{"formula": "TiHfSn2O6", "sg": "#38", "xc": "GGA-PBEsol", "volume [Å³/atom]": 13.3}
{"formula": "vacancy-ordered double perovskite Rb2SeBr6", "xc": "GGA-PBE", "formation energy [eV/atom]": -1.03}
{"formula": "TaPtS4", "sg": "P2/m", "case": "at 0.5 GPa", "xc": "r²SCAN+D3(BJ)", "density of states within about 0.2 eV of the Fermi level [states/eV per atom]": 0.547}
{"formula": "AlFe2O4 spinel", "sg": "#227", "case": "(111) plane strained biaxially by -0.75%", "experiment": "unstrained AlFe2O4 (Fd-3m): a = 8.31 Å (powder XRD)", "xc": "GGA-PBEsol", "lattice constant a [Å]": 8.238, "density [g/cm³]": 4.816, "mean distance to the nearest neighbour [Å]": 1.863, "shortest distance from O to its first shell of neighbours [Å]": 1.785, "longest distance from O to its first shell of neighbours [Å]": 1.788, "strain normal to the (111) plane [%]": 0.759}
{"formula": "Bi2Se2Te", "case": "two-dimensional crystal, ε_biax = -1% in plane", "xc": "HSE06@PBE", "calculated smallest direct gap [eV]": 1.792}
{"formula": "K5RbCl6", "sg": "#12", "case": "(100) plane strained biaxially by +1.5%", "xc": "PET-MAD-S 1.6 (machine-learned potential)", "energy relative to the unstrained cell [meV/atom]": 1.207, "mean in-plane stress, positive in tension [GPa]": 0.408}
{"formula": "Ni5Au3", "sg": "I4/mmm", "case": "-3% biaxial strain in the (110) plane", "xc": "SevenNet-0 (machine-learned potential)", "energy relative to the unstrained cell [meV/atom]": 13.06, "mean in-plane stress, positive in tension [GPa]": -5.460}
{"formula": "Ti3NbO8", "sg": "#12", "case": "uniaxial strain ε = -1.2% along [100]", "xc": "GGA-PBE", "volume [Å³/atom]": 11.0}
{"formula": "Si2GeO6", "sg": "C222", "case": "at 5 GPa", "xc": "PET-OMat-S (machine-learned potential)", "volume [Å³/atom]": 14.3}
{"formula": "Hf2SSe3", "sg": "P3m1", "case": "+2.4% uniaxial strain along [11-20], other dimensions held", "experiment": "unstrained Hf2SSe3 (alloy, P-3m1): band gap 1.35 eV (300 K, optical absorption edge)", "xc": "HSE", "calculated smallest direct gap [eV]": 1.870}
{"formula": "cubic RbCdF3", "sg": "Pm-3m", "xc": "GGA-PBE", "lowest optical phonon at the zone centre (negative if imaginary) [cm⁻¹]": 55.06, "mean electronic relative permittivity": 2.403, "long-wavelength refractive index (mean over directions)": 1.550, "birefringence (extraordinary less ordinary index)": 0.000}
{"formula": "WTaN", "sg": "#156", "xc": "PET-OMAD-S (machine-learned potential)", "volume [Å³/atom]": 12.6}